Simulation summary

rev-vdW-DF2 predicts that Rb2Ca2Cl5Br [Cmmm] (on the lattice of Cs2Ca2Cl5Br) has a min. optical phonon freq. at Γ (imag. as negative) of -45.66 1/cm.
PBE gives Pb3Y [Pm-3m] a bulk modulus K of 49 GPa.
PBE predicts that Ta4ZrC5 [C2/m] ((001)-plane biaxial strain: +2.4%) has a density of electronic states g(E) within roughly 0.2 eV on either side of the Fermi level of 0.304 states/eV per atom.
PBE+D3(BJ) gives VO2 [P-3m1] a total magnetic moment per atom of 0.33 μB/atom.
PBEsol predicts that chalcopyrite CuInSe2 [I-42d] (+1.5% biaxial strain in the (001) plane, other dimensions held) has a mean nearest-neighbor separation of 2.475 Å, a shortest Se nearest-neighbour distance of 2.419 Å and a distance from selenium to the furthest atom in its first coordination sphere of 2.642 Å.
HSE06 predicts that HfGeSi4O12 [C2] (at 3 gigapascals) has a calculated Eg^dir of 6.717 eV.
SevenNet-0 (machine-learned potential) predicts that BiBa2SbO6 [Fm-3m] has a V/N of 16.3 Å³/atom. As measured, it has a volume of 15.79 Å³/atom (diffraction).
LDA predicts that VZrSSe3 [P3m1] has a calculated Eg of 0.00 eV.
PBE predicts that BaK2Si4 [Ima2] has a V/N of 30.9 Å³/atom.
HSEsol predicts that ordered Hf0.5Zr0.5O2 [C2/m] has a calculated Eg of 5.72 eV.
PBE gives NiCoFe2 [P2/m] ((100)-plane biaxial strain: -2.4%) a V/N of 11.0 Å³/atom.
LAK predicts that hexagonal perovskite rubidium nickel trichloride ([0001] axis strained uniaxially by +2%) has a maximum local spin moment of 1.620 Bohr magnetons. In the lab, unstrained RbNiCl3 (P63/mmc) shows an ordered moment of 1.3 μB (for Ni, extrapolated to 0 K, neutron diffraction).
PBEsol gives Bi2Sn2Li3 [C2/m] a formation energy per atom of -0.21 eV atom⁻¹.
PBEsol gives VGeO4 [Cmmm] (remark: doubtful: it includes the strain energy of another functional's geometry) a formation energy per atom of -2.10 eV atom⁻¹.
LDA gives carborundum [Cm] a V/N of 10.2 Å³/atom. Experimentally, SiC (R3m) has a volume of 10.33 Å³/atom (diffraction).
r2SCAN gives ZnNi2TiSr [Amm2] an a-axis lattice constant of 3.237 Å, a b-axis length of 3.771 Å, a lattice parameter c of 15.05 Å, a mass density of 5.753 g/cc, a mean nearest-neighbor separation of 2.486 Å and a shortest Sr nearest-neighbour distance of 3.011 Å.
r2SCAN gives Ag3PTe4 [I-42m] a V/N of 30.5 Å³/atom.
PBE gives Al2Ga3InN6 [P3m1] an electron effective mass of 0.20 mₑ.
MACE-MPA-0+D3(BJ) (machine-learned potential) predicts that TiSi3O8 [Immm] has a V/N of 8.5 Å³/atom.
PET-OMat-S (machine-learned potential) predicts that In2LaN3 [P-3m1] has a min. optical phonon freq. at Γ (imag. as negative) of 57.22 1/cm.
HSE06@PBE predicts that BaAgF3 [Pm-3m] has a calculated Eg of 1.95 eV.
PBE gives ordered In0.75Ga0.25S [Cmmm] (lattice fixed to that of In3GaSe4) a density of electronic states g(E) within roughly 0.2 eV on either side of the Fermi level of 0.306 states/eV per atom.
PBEsol gives Ga4SbAs3 [P3m1] a mass density of 5.378 g/cc, a mean nearest-neighbor separation of 2.478 Å, an a-axis lattice constant of 4.073 Å, a lattice parameter c of 13.44 Å and an average nearest-neighbor distance at the 4-coordinate Sb site of 2.585 Å.
MACE-MPA-0 (machine-learned potential) predicts that Co2MnWP2 [Pmn2_1] has a V/N of 11.6 Å³/atom.
LDA predicts that ordered Sn1.5Ge0.5C [P3m1] (remark: doubtful: it includes the strain energy of another functional's geometry) has a formation energy per atom of 0.77 eV atom⁻¹.
PBEsol+SOC predicts that SnTe2 [Fd-3m] (remark: doubtful: it includes the strain energy of another functional's geometry) has a formation energy per atom of -0.10 eV atom⁻¹.
PBE predicts that gold [Fm-3m] has a V/N of 17.9 Å³/atom. As measured, it has a volume of 16.88 Å³/atom (293 K, diffraction).
LDA predicts that CSi7 [P3m1] has a density of electronic states g(E) within roughly 0.2 eV on either side of the Fermi level of 0.101 states/eV per atom.
PET-OMat-S (machine-learned potential) gives ordered In0.5Al0.5N [R3m] (at 3 gigapascals) a V/N of 13.0 Å³/atom.
PBE gives In5GaAs6 [Pm] (+1.5% biaxial strain in the (010) plane, other dimensions held) an elastic strain energy of 4.136 meV/atom and an average in-plane stress (tensile positive) of 1.724 GPa.
SevenNet-0 (machine-learned potential) gives CdZnSnO4 [Pmma] a V/N of 13.4 Å³/atom.
LAK gives CuLi [Pm-3m] a density of electronic states g(E) within roughly 0.2 eV on either side of the Fermi level of 0.302 states/eV per atom and a Fermi velocity averaged over the Fermi surface of 8.415 10⁵ m/s.